DFT results

According to HSE12s, the (010) surface of La3Mn2N5 [Immm] (5.6 Å film) (remark: not the ground state) has a largest spin moment on one atom of 3.304 μB. At the r²SCAN+rVV10 level, the (11-20) surface of SrRuFeO6 [P312] (10.1 Å film) shows a largest spin moment on one atom of 2.850 μB. According to AM05, the (100) facet of β-CrRbCl3 (12.0-Å-thick slab) (remark: not the ground state) has a largest spin moment on one atom of 3.842 μB. According to r²SCAN+rVV10, Mn2Rb3Br7 [I4/mmm, No. 139] (remark: not the ground state) has a largest spin moment on one atom of 4.604 μB. As measured, Ni2SiO4 (Pnma) has an ordered moment of 2.08 μB (for Ni, 2 K, neutron powder diffraction). At the HLE17 level, gamma-Ni2SiO4 shows a largest spin moment on one atom of 1.596 μB. According to DFT-r2SCAN, Mo substituting for Cu (2-fold site) in Cu4O3 [I41/amd] (1 in 16) (remark: doubtful: the result may have an error that comes from the set-up or the analysis) has a largest spin moment on one atom of 1.840 μB. At the vdW-DF-cx level, MgV4O10 [P-1] shows a largest spin moment on one atom of 0.883 μB. At the DFT-PBEsol level, neutral H at an interstitial site (H_i) in HfCs2BrI5 [I4mm, No. 107] (36-site supercell) shows a largest spin moment on one atom of 0.183 μB. At the HISS level, the (11-20) surface of KMnVF6 [P312] (5.5 Å film) shows a largest spin moment on one atom of 4.230 μB. At the BLYP level, the (11-20) facet of Co2CdF6 [P-31m, No. 162] (10.3-Å-thick slab) shows a largest spin moment on one atom of 2.660 μB. According to DFT-r2SCAN, the (100) facet of NiInO3 [Pnma, No. 62] (10.6-Å-thick slab) (remark: doubtful: two programs disagree under PBEsol) has a largest spin moment on one atom of 0.996 μB. According to HSE06+D3(BJ), NbTiI6 [C2/m, No. 12] has a largest spin moment on one atom of 0.981 μB. According to DFT-HSE06, an Ag substitutional on Pd (AgPd) in B2 PdMn [Pm-3m, No. 221] (1-in-16 replacement) (remark: doubtful: the result may have an error that comes from the set-up or the analysis) has a largest spin moment on one atom of 4.417 μB. At the DFT-r2SCAN level, FeKFCl2 [P4/mmm, No. 123] shows a largest spin moment on one atom of 3.436 μB. According to DFT-r2SCAN, Ti2MnF9 [P-3m1] has a largest spin moment on one atom of 4.390 μB. According to HLE17, a neutral missing P atom (VP) (site 1 of 2) in Mg2NaKP2 [P4mm, No. 99] (24-site supercell) has a largest spin moment on one atom of 0.024 μB. At the DFT-r2SCAN level, RuKTeO6 [P312, No. 149] (remark: not the ground state) shows a largest spin moment on one atom of 1.740 μB. According to DFT-PBEsol, the (001) surface of YFeF6 [Fm-3m] (12.3 Å film) has a largest spin moment on one atom of 4.062 μB. At the DFT-r2SCAN level, the (010) surface of Mg5VO6 [C2/m] (9.0 Å film) shows a largest spin moment on one atom of 1.909 μB. According to DFT-r2SCAN, the (110) facet of Heusler GaCo2Nb (6.2-Å-thick slab) (remark: doubtful) has a largest spin moment on one atom of 1.167 μB. According to optPBE-vdW, the (0001) facet of CmCl3 [P6_3/m, No. 176] (8.2-Å-thick slab) has a largest spin moment on one atom of 6.752 μB. At the r²SCAN+D3(BJ) level, Rh2BaF12 [P-1, No. 2] shows a largest spin moment on one atom of 1.056 μB. At the BLYP+U level, the (001) facet of scheelite-type VTmO4 (5.5-Å-thick slab) shows a largest spin moment on one atom of 1.971 μB. According to HSEsol, the (001) facet of CoCaF4 [I4_1/a, No. 88] (5.5-Å-thick slab) has a largest spin moment on one atom of 2.650 μB. According to DFT-PBEsol, CrAs2 [Pnn2, No. 34] has a largest spin moment on one atom of 2.106 μB. At the HISS level, the (010) surface of CuMnBiSe3 [P21/m] (7.9 Å film) (remark: not the ground state) shows a largest spin moment on one atom of 4.591 μB. According to r²SCAN+D3(BJ), the (11-20) facet of RuFrF6 [R-3m, No. 166] (12.2-Å-thick slab) has a largest spin moment on one atom of 1.838 μB. At the DFT-r2SCAN level, a neutral O vacancy (5-fold site) in Ba2CaMoO6 [C2/m] (30-atom cell) shows a largest spin moment on one atom of 0.502 μB. At the DFT-HSE06 level, the (10-10) facet of MnK2GeF6 [R-3, No. 148] (3.5-Å-thick slab) shows a largest spin moment on one atom of 4.094 μB. At the r²SCAN+D3(BJ) level, the (11-20) facet of CuAcTeO6 [P312, No. 149] (7.8-Å-thick slab) shows a largest spin moment on one atom of 0.671 μB. According to DFT-HSE06, a Mn substitutional on Mo (MnMo) (site 4 of 4) in RuMo3N4 [P-6m2, No. 187] (5.56% Mn doping) has a largest spin moment on one atom of 3.868 μB. According to DFT-r2SCAN, TiHfMoNbO8 [P2, No. 3] has a largest spin moment on one atom of 2.318 μB and an energy of mixing from NbMoTi2O8 and NbMoHf2O8 in the C222 structure of 1.282 meV/atom.